Formula	Symmetry	Case	expt.	Method	Remark	Result
Hg4SrZn3O8	R-3m	-	-	r²SCAN+D3(BJ)	-	effective mass of electrons 0.39 m₀
LaZn2In	Pmma	(001) surface, 7.7 Å film	-	PBEsol	-	work function φ 3.59 eV
GaAl₂N₃	P31m, No. 157	C replacing N (next to 2 Al and 2 Ga), on 1 of 18 sublattice sites	-	r²SCAN	-	unit-cell edge length a 5.447 Å; unit-cell edge length c 5.066 Å; average nearest-neighbor distance at the 4-coordinate dopant site 1.965 Å; ΔV_atom/V_atom 0.921 %
Ta3NbV	C2/m	(010) surface, 9.1 Å film	-	HSE06	-	work function φ 4.83 eV
Zr₅Zn₄Ga	P4/mmm, No. 123	-	-	PBEsol	-	density of electronic states g(E) within roughly 0.2 eV on either side of the Fermi level 0.654 states/eV per atom
In₉Sn₂Bi	P4/mmm, No. 123	-	-	PBEsol	-	unit-cell edge length a 4.840 Å; unit-cell edge length c 13.48 Å
Co₆AgCu	C2/m, No. 12	neutral Ag-site vacancy, 32-atom host supercell, chemical potentials taken from the elemental phases	-	BEEF-vdW	doubtful: it includes the strain energy of another functional's geometry	energy of formation -0.13 eV
LaPdAuGe₂	P4/nmm, No. 129	(100) facet, t_film = 8.8 Å	-	PBEsol	-	work function φ 4.10 eV
Fe3Pt2Ni7	P4/mmm	neutral Ni vacancy (next to 4 Fe, 6 Ni and 2 Pt), 48-atom cell, from the pure elements	-	PBEsol	-	energy of formation 1.79 eV
Mg₂TaAlB₈	P6/mmm, No. 191	neutral Mg on the Al site, cell size N_atoms = 48	-	vdW-DF-cx	-	density of electronic states g(E) within roughly 0.4 eV on either side of the Fermi level 0.167 states/eV per atom
Hf₂GaN	P6₃/mmc, No. 194	(10-10) facet, t_film = 8.3 Å	-	r²SCAN	-	density of electronic states g(E) within roughly 0.2 eV on either side of the Fermi level 0.473 states/eV per atom
AuCuSi	F-43m, No. 216	(110) facet, t_film = 8.1 Å	-	r²SCAN	doubtful	density of electronic states g(E) within roughly 0.2 eV on either side of the Fermi level 0.260 states/eV per atom
8H-SiC	P63mc	In substituting for Si (site 3 of 4), 3.12% In	-	r²SCAN	-	unit-cell edge length a 3.091 Å; unit-cell edge length c 20.29 Å; average nearest-neighbor distance at the 4-coordinate dopant site 2.118 Å; ΔV_atom/V_atom 1.569 %
CaCuSn	P4/nmm, No. 129	-	-	PBEsol	-	density of electronic states g(E) within roughly 0.4 eV on either side of the Fermi level 0.476 states/eV per atom
CdZn₆S₇	R3m, No. 160	I replacing S (site 4 of 7), on 1 of 21 sublattice sites	-	PBEsol	-	substitution energy E_sub 2.40 eV
Zr₄AlC₃	P6₃/mmc, No. 194	neutral C on the Al site, cell size N_atoms = 48	-	HSE06	-	density of electronic states g(E) within roughly 0.4 eV on either side of the Fermi level 0.204 states/eV per atom
Ta₈Pt	Fmmm, No. 69	(001) facet, t_film = 6.8 Å	-	HSE06	-	calculated band-gap energy 0.00 eV
roquesite (copper indium sulfide)	-	Ca replacing In, on 1 of 8 sublattice sites	-	r²SCAN	-	unit-cell edge length a 5.521 Å; unit-cell edge length c 11.27 Å; average nearest-neighbor distance at the 4-coordinate dopant site 2.657 Å; ΔV_atom/V_atom 1.205 %
V₅Ga₂Si	Fmmm, No. 69	neutral Si on the Ga site, cell size N_atoms = 32	-	PBEsol	-	density of electronic states g(E) within roughly 0.4 eV on either side of the Fermi level 0.599 states/eV per atom
PNF₂	Cmc2₁, No. 36	-	volume 14.20 Å³/atom (diffraction)	LDA	-	average volume per atom 12.7 Å³/atom
Pd₅SnTe₂	-	neutral Pd-site vacancy (10-fold site) in a sheet, cell size N_atoms = 32	-	PBEsol	doubtful	work function φ 4.48 eV
NaGdCoWO₆	P2₁, No. 4	Cu replacing Co, on 1 of 4 sublattice sites	-	PBEsol	-	density of electronic states g(E) within roughly 0.4 eV on either side of the Fermi level 0.356 states/eV per atom; spin polarization near the Fermi level -84.22 %; total magnetization of the cell 38 μ_B; highest spin moment of any atom 6.860 μ_B
Ti2FeCoSb2	R3m	neutral Sb vacancy (next to 1 Co and 3 Fe), 24-atom cell	-	r²SCAN	doubtful	average outward displacement of the defect's nearest neighbors -0.266 Å; largest displacement of a host atom 0.426 Å
ScIn2N3	P-3m1	-	-	HISS	-	effective mass of electrons 0.21 m₀
BaMgGa	P4/nmm, No. 129	In replacing Mg, on 1 of 8 sublattice sites	-	PBEsol	-	density of electronic states g(E) within roughly 0.4 eV on either side of the Fermi level 0.681 states/eV per atom
Y₄RuNi₃	P4/mmm, No. 123	(110) facet, t_film = 4.7 Å	-	SOGGA	-	density of electronic states g(E) within roughly 0.2 eV on either side of the Fermi level 0.856 states/eV per atom
Ca2MgCu3Sn4	C222	Hf substituting for Ca, 1 in 6	-	optPBE-vdW	doubtful: it includes the strain energy of another functional's geometry	substitution energy E_sub 2.12 eV
molybdenum dichloride dioxide (MoO₂Cl₂)	-	F replacing O (site 2 of 2) in a sheet, on 1 of 8 sublattice sites	-	PBEsol	-	calculated E_gap (HOMO-LUMO) 0.069 eV
cubic inverse perovskite Ca₃GeO	-	Se replacing O, on 1 of 8 sublattice sites	-	r²SCAN	-	unit-cell edge length a 4.805 Å; average nearest-neighbor distance at the 6-coordinate dopant site 2.603 Å; ΔV_atom/V_atom 5.813 %
orthorhombic gadolinium aluminate	-	Cd replacing Al, dopant: Cd, 25%	undoped GdAlO3 (Pnma): optical gap 7.08 eV (host exciton energy)	HSE06	-	calculated largest energy gap near the Fermi level 5.495 eV; calculated E_gap (HOMO-LUMO) 0.550 eV; total magnetization of the cell 29 μ_B; highest spin moment of any atom 6.925 μ_B
AgAuSn	F-43m	(110) surface, 13.6 Å film	-	PBEsol	-	surface formation energy 0.81 J/m^2
Y2ScRh3	P4/mmm	(101) surface, 9.4 Å film	-	PBEsol+DMFT	-	maximum dynamically screened moment of a d shell in the paramagnetic state 0.060 μ_B; largest instantaneous d-shell moment m_inst 1.186 μ_B; quasiparticle mass renormalisation 1.054